DFT results

copper selenophosphate (#215), -0.5% isotropic strain within the (001) plane by SevenNet-l3i5 (machine-learned potential) → atomic volume 21.0 Å^3/atom; vs experimental value: unstrained Cu3PSe4 (Pmn21): volume = 20.39 Å³/atom (diffraction)
β-Al2TiO5 (Cmcm) by r2SCAN meta-GGA → atomic volume 10.1 Å^3/atom
YCo2Ge2 (#139), +3% isotropic strain within the (001) plane by DFT-LDA → atomic volume 15.4 Å^3/atom
Si3C (#44), -1.5% isotropic strain within the (001) plane by DFT-LDA → atomic volume 14.1 Å^3/atom
MoAlB4 (#191), ε_[1-100] = -2.4%, uniaxial by PET-OMat-S (machine-learned potential) → atomic volume 8.5 Å^3/atom
Y2VAsO8 (#119) by DFT (PBEsol) → atomic volume 13.2 Å^3/atom
Nb8AgPd3 (#12) by r2SCAN meta-GGA → atomic volume 17.0 Å^3/atom
corundum-type indium sulfide by PET-OMAD-S (machine-learned potential) → atomic volume 22.0 Å^3/atom; vs experimental value: volume = 21.83 Å³/atom (diffraction)
Ti3Ga (#223) by HSE06 hybrid DFT → atomic volume 16.2 Å^3/atom; vs experimental value: Ti3Ga (P63/mmc): volume = 16.54 Å³/atom (diffraction)
LuScTa2O8 (#3) by DFT (PBEsol) → atomic volume 12.0 Å^3/atom
Y2HfC3 (#139) by rev-vdW-DF2 → atomic volume 14.7 Å^3/atom
GaAl2P2Sb (#119), +1% isotropic strain within the (001) plane by PET-OMat-S (machine-learned potential) → atomic volume 24.0 Å^3/atom
Sn7C (#25), ε_[001] = +1.5%, uniaxial by r2SCAN meta-GGA → atomic volume 29.7 Å^3/atom
NbMoRuNi (#2) by r2SCAN meta-GGA → atomic volume 14.3 Å^3/atom
ordered CdS0.25Se0.75 (#6) by DFT (PBEsol) → atomic volume 27.2 Å^3/atom
Mg2TiZn6 (#191) by r2SCAN meta-GGA → atomic volume 15.7 Å^3/atom
CaB2SiO6 (#148) by MACE-MPA-0 (machine-learned potential) → atomic volume 9.7 Å^3/atom
VPd2 (Immm) by AM05 → atomic volume 13.8 Å^3/atom; vs experimental value: volume = 14.18 Å³/atom (diffraction)
Sr2Au4ZnAgAl4 (#12) by DFT (PBEsol) → atomic volume 20.5 Å^3/atom
BaZn2Al2 (#123) by optPBE-vdW → atomic volume 22.9 Å^3/atom
CuNiSn4 (P4/mmm) by AM05 → atomic volume 20.8 Å^3/atom
Mg2CdZn2Se5 (R3m) by DFT (PBEsol) → atomic volume 25.0 Å^3/atom
K2NiF4-type Sr2MnO4, +2.4% isotropic strain within the (100) plane by HSE06 hybrid DFT (remark: not the ground state) → atomic volume 13.2 Å^3/atom; vs experimental value: unstrained Sr2MnO4 (I4/mmm): volume = 12.80 Å³/atom (diffraction)
CdZn4S3Te2 (Imm2) by DFT (PBEsol) → atomic volume 23.5 Å^3/atom
LaNi2P2 (#139) by DFT-LDA → atomic volume 14.7 Å^3/atom; vs experimental value: volume = 15.47 Å³/atom (diffraction)
WRu3 (#221) by DFT (PBEsol) → atomic volume 13.9 Å^3/atom
ordered Cd0.6Hg0.4S0.2Te0.8 (#160) by r2SCAN meta-GGA → atomic volume 33.3 Å^3/atom
Ca3Hf2ZrSb6 (Cm) by HSE06 hybrid DFT → atomic volume 28.5 Å^3/atom
Sr2RuGa (#160), at 3 gigapascals by HSE06 hybrid DFT → atomic volume 29.9 Å^3/atom
ordered Ge0.8Si0.2 (#139) by DFT-LDA → atomic volume 17.9 Å^3/atom
GaAl2BSb4 (#160) by PET-OMat-S (machine-learned potential) → atomic volume 27.2 Å^3/atom
ordered Zr0.5Ti0.5N (#12) by DFT (PBEsol) (remark: doubtful: it relaxed to a cell whose proportions differ from the given one's by over 8%) → atomic volume 10.6 Å^3/atom